compound & space group & functional & result & expt. \\
\hline
GdPt & Pnma & HSE06+D3 & unit cell dimension a 6.912 Å; b-axis lattice constant 4.500 Å; unit-cell edge length c 5.511 Å & a = 7.088, b = 4.499, c = 5.591 Å (polycrystal, diffraction, on the paper's own axes) \\
Pt2B & P63/mmc & rev-vdW-DF2 & unit cell dimension a 2.928 Å; unit-cell edge length c 10.378 Å & - \\
PrFe4P12 & Im-3 & vdW-DF-cx & unit cell dimension a 7.769 Å & a = 7.813 Å (diffraction) \\
Ba5Nb4O15 & P-3m1 & LAK & unit cell dimension a 5.868 Å; unit-cell edge length c 11.927 Å & a = 5.795, c = 11.788 Å (298 K, diffraction) \\
B2 ScAg & Pm-3m & r2SCAN+rVV10 & unit cell dimension a 3.400 Å & a = 3.412 Å (experimental lattice constant quoted from earlier work) \\
Ni3Sn-type Mg3Cd & - & r2SCANh & unit cell dimension a 6.308 Å; unit-cell edge length c 4.973 Å & a = 6.26, c = 5.07 Å (DO19) \\
Cs2Cd3Te4 & Ibam & DFT (r2SCAN) & unit cell dimension a 6.810 Å; b-axis lattice constant 13.285 Å; unit-cell edge length c 15.742 Å & a = 6.667, b = 13.01, c = 15.39 Å (diffraction, on the paper's own axes) \\
CrBr3 & R-3 & SCAN & unit cell dimension a 6.368 Å; unit-cell edge length c 18.954 Å & a = 6.302 Å (rhombohedral BiI3-type) \\
α-AlH3 & - & hybrid DFT (HSE06) & unit cell dimension a 4.422 Å; unit-cell edge length c 11.752 Å & a = 4.449, c = 11.804 Å (α) \\
Na2Ti6O13 & C2/m & r2SCAN+rVV10 & unit cell dimension a 15.027 Å; b-axis lattice constant 3.721 Å; unit-cell edge length c 9.184 Å; lattice angle β 98.82 ° & - \\
SnP2S6 & R3 & DFT (PBEsol) & unit cell dimension a 6.004 Å; unit-cell edge length c 19.839 Å & a = 5.999, c = 19.424 Å (layered rhombohedral R3, hexagonal setting) \\
Mg3Al2Si3O12 garnet & - & DFT (PBE) & unit cell dimension a 11.571 Å & a = 11.459 Å (garnet, 298 K, X-ray diffraction) \\
AlB2-type LuB2 & - & DFT (PBEsol) & unit cell dimension a 3.210 Å; unit-cell edge length c 3.652 Å & a = 3.246, c = 3.704 Å (hexagonal) \\
Na2Te & Fm-3m & revPBE+D3 & unit cell dimension a 7.143 Å & a = 7.314 Å (antifluorite) \\
cubic Laves phase HfCo2 & - & HSE06+D3 & unit cell dimension a 6.875 Å & a = 6.896 Å (C15, 298 K) \\
fluorite-type LuH2 & Fm-3m & RPBE & unit cell dimension a 5.065 Å & a = 5.033 Å (cubic fluorite-type, powder) \\
rock-salt PbTe & Fm-3m & RPBE & unit cell dimension a 6.655 Å & a = 6.46 Å (single crystal, 300 K) \\
Ba2Cu3O4Cl2 & I4/mmm & HSE06+D3 & unit cell dimension a 5.495 Å; unit-cell edge length c 13.351 Å & a = 5.519, c = 13.834 Å (single crystal, single-crystal X-ray diffraction) \\
Cs2Hg3S4 & Ibam & SCAN & unit cell dimension a 6.290 Å; b-axis lattice constant 11.875 Å; unit-cell edge length c 14.401 Å & a = 6.278, b = 11.601, c = 14.431 Å (293 K, diffraction, on the paper's own axes) \\
InBr & Cmcm & DFT (PBEsol) & unit cell dimension a 4.470 Å; b-axis lattice constant 12.026 Å; unit-cell edge length c 4.496 Å & a = 4.46, b = 12.39, c = 4.73 Å (diffraction, on the paper's own axes) \\
Rb2CuVS4 & Fddd & BEEF-vdW & unit cell dimension a 5.496 Å; b-axis lattice constant 13.733 Å; unit-cell edge length c 24.182 Å & a = 5.448, b = 13.31, c = 23.431 Å (293 K, diffraction, on the paper's own axes) \\
alpha-KLuW2O8 & - & DFT (PBE) & unit cell dimension a 10.862 Å; b-axis lattice constant 10.361 Å; unit-cell edge length c 7.588 Å; lattice angle β 131.27 ° & a = 10.576, b = 10.214, c = 7.487 Å (single crystal, single-crystal X-ray diffraction, on the paper's own axes) \\
chalcopyrite CuGaS2 & - & DFT (r2SCAN) & unit cell dimension a 5.316 Å; unit-cell edge length c 10.512 Å & a = 5.36, c = 10.49 Å (chalcopyrite, 298 K) \\
LaAgSb2 & P4/nmm & PBE+D3 & unit cell dimension a 4.387 Å; unit-cell edge length c 10.644 Å & a = 4.39, c = 10.84 Å (tetragonal high-temperature phase) \\
PrPt & Pnma & r2SCAN+D4 & unit cell dimension a 7.409 Å; b-axis lattice constant 4.592 Å; unit-cell edge length c 5.738 Å & - \\
tetragonal scheelite BiVO4 & I41/a & MS2 & unit cell dimension a 5.113 Å; unit-cell edge length c 11.597 Å & a = 5.147, c = 11.722 Å (tetragonal scheelite type) \\
cubic double perovskite Sr2AlNbO6 & - & r2SCAN+rVV10 & unit cell dimension a 7.767 Å & a = 7.786 Å (experimental cell edge) \\
anosovite-type Ta3N5 & - & LAK & unit cell dimension a 3.883 Å; b-axis lattice constant 10.331 Å; unit-cell edge length c 10.379 Å & a = 3.886, b = 10.212, c = 10.262 Å (diffraction, on the paper's own axes) \\
cubic GaAs & - & DFT (r2SCAN) & unit cell dimension a 5.670 Å & a = 5.65 Å (unstrained) \\
chalcopyrite LiGaTe2 & - & rVV10 & unit cell dimension a 6.383 Å; unit-cell edge length c 12.067 Å & a = 6.338, c = 11.701 Å (chalcopyrite, 300 K, powder XRD) \\
Cs2CO3 & P21/c & revPBE+D3 & unit cell dimension a 6.263 Å; b-axis lattice constant 10.562 Å; unit-cell edge length c 8.163 Å; lattice angle β 95.94 ° & - \\
La5Si3 & I4/mcm & vdW-DF3-opt2 & unit cell dimension a 7.968 Å; unit-cell edge length c 13.675 Å & a = 7.976, c = 14.107 Å (diffraction) \\